Calculated properties

Within GFN1-xTB (tight binding), SnSi5 [Imm2, orthorhombic] (-1% (001) biaxial strain) is found to have a lowest optical phonon at the zone centre (negative if imaginary) of 71.36 cm⁻¹. Within PET-OMAD-S+D3(BJ) (machine-learned potential), LiAlCl2Br2 [Cm, monoclinic] is found to have a lowest optical phonon at the zone centre (negative if imaginary) of 93.64 cm⁻¹. L12 ZrRh3 [Pm-3m] was studied in PBEsol, where its lowest optical phonon at the zone centre (negative if imaginary) equals 157.2 cm⁻¹. Within MACE-MPA-0 (machine-learned potential), HfZr2NbO8 [I-4, tetragonal] is found to have a lowest optical phonon at the zone centre (negative if imaginary) of 89.65 cm⁻¹. Ta3VC4 [P2_1/m, monoclinic] was studied in PET-OMAD-S (machine-learned potential), where its lowest optical phonon at the zone centre (negative if imaginary) equals 83.65 cm⁻¹. Within PET-OMat-S (machine-learned potential), ordered Ge1.5Sn1.5N4 [C2, monoclinic] is found to have a lowest optical phonon at the zone centre (negative if imaginary) of 82.92 cm⁻¹. PbCaHf2O6 [P4/mmm, tetragonal] was studied in SevenNet-l3i5 (machine-learned potential), where its lowest optical phonon at the zone centre (negative if imaginary) equals -175.3 cm⁻¹. Within PBEsol, YSc2Al3N6 [Cm] is found to have a lowest optical phonon at the zone centre (negative if imaginary) of 141.4 cm⁻¹, a mean electronic relative permittivity of 6.182 and a long-wavelength refractive index (mean over directions) of 2.486. Within SevenNet-l3i5 (machine-learned potential), Nb2S5 [Cmmm, orthorhombic] (remark: doubtful: it relaxed to a cell whose proportions differ from the given one's by over 8%) is found to have a lowest optical phonon at the zone centre (negative if imaginary) of -130.4 cm⁻¹. A free-standing 2D crystal of niobium disulfide was studied in revPBE, where its lowest optical phonon at the zone centre (negative if imaginary) equals 202.6 cm⁻¹. TaSiC2 [R3m, rhombohedral] was studied in PET-OMAD-S (machine-learned potential), where its lowest optical phonon at the zone centre (negative if imaginary) equals 139.6 cm⁻¹. LiFeP [P4/nmm] was studied in PET-MAD-S 1.6 (machine-learned potential), where its lowest optical phonon at the zone centre (negative if imaginary) equals 248.4 cm⁻¹. boron arsenide [P6_3/mmc, hexagonal] (+3% (0001) biaxial strain) was studied in r²SCAN+rVV10, where its lowest optical phonon at the zone centre (negative if imaginary) equals 27.08 cm⁻¹. Within revPBE, ordered Sc0.5In0.5N [R-3m, rhombohedral] is found to have a lowest optical phonon at the zone centre (negative if imaginary) of 124.7 cm⁻¹. Within PET-OMat-S (machine-learned potential), Fe2PtNi [Cmmm] is found to have a lowest optical phonon at the zone centre (negative if imaginary) of 113.3 cm⁻¹. Within r²SCAN+D3(BJ), carbon [Fd-3m, cubic] (under uniaxial strain of -0.5% in the [110] direction) is found to have a lowest optical phonon at the zone centre (negative if imaginary) of 1331 cm⁻¹, a mean electronic relative permittivity of 5.762 and a long-wavelength refractive index (mean over directions) of 2.400. Experimentally, unstrained C (Fd-3m) has an electronic permittivity of 5.7. Experimentally, unstrained C (diamond, Fd-3m) has a refractive index of 2.4 (optical). Pt3TeO6 [R3, rhombohedral] was studied in PET-OMat-S (machine-learned potential), where its lowest optical phonon at the zone centre (negative if imaginary) equals -41.56 cm⁻¹. Within PET-MAD-S 1.6 (machine-learned potential), InGa2Al3Sb6 [Cm, monoclinic] is found to have a lowest optical phonon at the zone centre (negative if imaginary) of 40.09 cm⁻¹. PbSrTi2O6 [I-42m] was studied in MACE-MPA-0 (machine-learned potential), where its lowest optical phonon at the zone centre (negative if imaginary) equals -154.2 cm⁻¹. InGaTe2H2 [Pmm2, orthorhombic] was studied in PET-MAD-S 1.6 (machine-learned potential), where its lowest optical phonon at the zone centre (negative if imaginary) equals -120.5 cm⁻¹. Within PBEsol, InScO3 [C2/m, monoclinic] is found to have a lowest optical phonon at the zone centre (negative if imaginary) of 55.11 cm⁻¹. Within PET-OMat-S (machine-learned potential), ilmenite-type zinc metastannate [R-3, rhombohedral] is found to have a lowest optical phonon at the zone centre (negative if imaginary) of 104.6 cm⁻¹. Ca2CeWS6 [P4/mmm, tetragonal] was studied in SevenNet-0 (machine-learned potential), where its lowest optical phonon at the zone centre (negative if imaginary) equals -133.6 cm⁻¹. Y3Sc4N7 [C2/m] was studied in PET-OMat-S+D3(BJ) (machine-learned potential), where its lowest optical phonon at the zone centre (negative if imaginary) equals 131.6 cm⁻¹. MoSiC2 [P63mc] (+2% biaxial strain in the (0001) plane, other dimensions held) was studied in PBE, where its lowest optical phonon at the zone centre (negative if imaginary) equals 82.52 cm⁻¹. Within SevenNet-l3i5 (machine-learned potential), Cu2O [Pn-3m] is found to have a lowest optical phonon at the zone centre (negative if imaginary) of 55.04 cm⁻¹. A sheet of WSeTe was studied in Stillinger-Weber (force field), where its lowest optical phonon at the zone centre (negative if imaginary) equals 130.8 cm⁻¹. Within PET-OMAD-S (machine-learned potential), Hf3Nb3C4 [P3m1, trigonal] is found to have a lowest optical phonon at the zone centre (negative if imaginary) of -37.44 cm⁻¹. Within PET-OMat-S (machine-learned potential), MnCoPd3Ni3 [P4mm, tetragonal] is found to have a lowest optical phonon at the zone centre (negative if imaginary) of 110.6 cm⁻¹. CdSnS2 [R-3m, rhombohedral] was studied in PET-OMat-S (machine-learned potential), where its lowest optical phonon at the zone centre (negative if imaginary) equals 48.60 cm⁻¹. A free-standing 2D crystal of tin disulfide (+0.75% equibiaxial in-plane strain) was studied in PBEsol, where its lowest optical phonon at the zone centre (negative if imaginary) equals 192.4 cm⁻¹. titanium orthosilicate [F-43m, cubic] was studied in rigid-ion Morse (force field), where its lowest optical phonon at the zone centre (negative if imaginary) equals 80.56 cm⁻¹.